AgAuI2 in P3m1 by PET-OMat-S+D3(BJ) (machine-learned potential) (remark: without LO-TO splitting) => top zone-centre optical mode 130 cm^-1
Li3NbS4 in #215, under biaxial strain of +0.75% in the (001) plane by GGA-PBEsol (remark: without LO-TO splitting) => top zone-centre optical mode 482 cm^-1
NbN in Fm-3m by r²SCAN (remark: without LO-TO splitting) => top zone-centre optical mode 385 cm^-1
Mo4FeNiB4 in C2/m by SevenNet-l3i5 (machine-learned potential) (remark: without LO-TO splitting) => top zone-centre optical mode 585 cm^-1
Nb2S3Se in P3m1 by GFN1-xTB (tight binding) (remark: without LO-TO splitting) => top zone-centre optical mode 340 cm^-1
AuAgCd2 in Fm-3m, on the lattice of AuAgZn2 by GGA-PBE (remark: without LO-TO splitting) => top zone-centre optical mode 187 cm^-1
alpha-TiAu by SevenNet-l3i5 (machine-learned potential) (remark: without LO-TO splitting) => top zone-centre optical mode 252 cm^-1
ScPb2TaO6 in Pmm2 by MACE-MPA-0 (machine-learned potential) (remark: without LO-TO splitting) => top zone-centre optical mode 704 cm^-1 [experimental value: ScPb2TaO6 (Fm-3m): highest zone-centre phonon = 830 cm⁻¹ (Raman scattering)]
Mn6IrPt in #187 by GGA-PBE (remark: without LO-TO splitting) => top zone-centre optical mode 310 cm^-1
SnO2 in #227 by LDA (remark: without LO-TO splitting) => top zone-centre optical mode 971 cm^-1 [experimental value: SnO2 (rutile, P42/mnm): highest zone-centre phonon = 777 cm⁻¹ (single crystal, B2g mode)]
ScBP2 in #8 by MACE-MPA-0 (machine-learned potential) (remark: without LO-TO splitting) => top zone-centre optical mode 876 cm^-1
Ge2Si in #12, under 4 GPa by Tersoff (force field) (remark: without LO-TO splitting) => top zone-centre optical mode 528 cm^-1